Calculated properties

In experiments on unstrained BN (hexagonal, P63/mmc), the band gap is 5.95 eV (single crystal, direct, estimated from experiment). According to HSE06@PBE, hexagonal boron nitride (under biaxial strain of +2% in the (0001) plane, other dimensions fixed) has a calculated band gap of 4.62 eV.
At the rev-vdW-DF2 level, Nb3MoSe8 [Pmm2] (+1.5% biaxial strain in the (010) plane) shows a calculated band gap of 0.00 eV.
In the lab, unstrained InP (cubic (-43m), F-43m) shows a band gap of 1.35 eV. According to GW (G0W0@PBE), ZB indium(III) phosphide (ε_[111] = +2%, uniaxial) has a calculated band gap of 1.14 eV.
Experiment gives SnS1.25Se0.75 (alloy, P-3m1) an optical gap of 1.71 eV (300 K, piezoreflectance). At the PBE+D3(BJ) level, Sn4S5Se3 [Cm] (Cm order with 46% unlike pairs) shows a calculated band gap of 0.75 eV.
According to DFT (PBE), Pt2Mo-type MoNi2 [Immm] (+2% biaxial strain in the (001) plane) has a calculated band gap of 0.00 eV.
At the DFT (PBEsol) level, hexagonal AlSnSr [No. 194] (fixed SrGaSn cell) shows a calculated band gap of 0.00 eV.
At the PW91 level, Cd2SeTe [P-4m2] shows a calculated band gap of 0.48 eV.
According to PBE0@PBE, orthorhombic MgO4Sn3 [No. 38] has a calculated band gap of 2.17 eV.
According to PBE0@PBE, trigonal HgS6Zn5 [No. 156] has a calculated band gap of 2.75 eV.
According to DFT (PBE), half-Heusler ScAuSn [F-43m] has a calculated band gap of 0.15 eV.
Experimentally, unstrained Ta2O5 (Amm2) has a band gap of 4.0 eV (powder, diffuse reflectance). According to PBE0@PBE, orthorhombic tantala [No. 25] (biaxially strained by +2.4% in the (001) plane) has a calculated band gap of 4.36 eV.
According to HSE06@PBE, cubic Cl6Cs2InLi [No. 225] has a calculated band gap of 4.06 eV.